First-principles data

formula, symmetry, case, functional, remark, result, experimental value
Ti4Pd, #139, -, PBEsol, -, formation energy -0.24 eV per atom, -
Ta3Pd2, #139, -, PET-OMAD-S (machine-learned potential), -, formation energy -0.31 eV per atom, -
In2BiAs, #115, -, LDA, -, computed band gap 0.00 eV, -
CdZn7S6Se2, #156, -, Stillinger-Weber (force field), -, volume 21.2 Å³ per atom, -
Ba5MgTe5S, #8, -, BEEF-vdW, -, hole mass (harmonic mean over directions) 0.499 m_e, -
Mn2Fe2Pt3, Cm, on the lattice of Mn2Fe2Co3, r²SCAN, -, magnetic moment 1.81 μB per atom, -
Cu2SiSe3, #36, -, PET-OMAD-S (machine-learned potential), -, bulk modulus 71 GPa, -
PuSi3, #221, -, MACE-MPA-0 (machine-learned potential), not the ground state, bulk modulus 86 GPa, -
In3O, #182, -, PBEsol, -, volume 20.5 Å³ per atom, -
Hg2SSe, Pmmn, -, MACE-MPA-0 (machine-learned potential), without LO-TO splitting, highest zone-center phonon 192 cm⁻¹, -
C28H22O2S4, P21/c, -, r2SCAN+D3(BJ), -, volume 10.6 Å³ per atom, "volume = 10.96 Å³/atom (173 K, diffraction)"
chalcopyrite AgAlS2, -, -, HSE06, -, computed smallest direct gap 3.184 eV, band gap = 3.13 eV (chalcopyrite)
Ti3NbC2N2, #166, at 3 GPa, SOGGA, -, computed band gap 0.00 eV, -
Gd2CN2O2, #164, "+1.5% biaxial strain in the (0001) plane, other dimensions held", r²SCAN, -, magnetic moment 2.00 μB per atom, -
YNi2, Fd-3m, -, PET-OMat-S (machine-learned potential), without LO-TO splitting, highest zone-center phonon 254 cm⁻¹, -
CaMnIrGe2, #119, -, BEEF-vdW, -, density of states within about 0.2 eV of the Fermi level 0.357 states/eV per atom; spin polarisation near the Fermi level 1.68 %; largest spin moment on one atom 2.847 μB; magnetocrystalline anisotropy (positive for an easy axis) 0.405 meV/atom; magnetocrystalline anisotropy per volume (positive for an easy axis) 3.568 MJ/m³; orbital moment of the most magnetic element 0.064 μB, -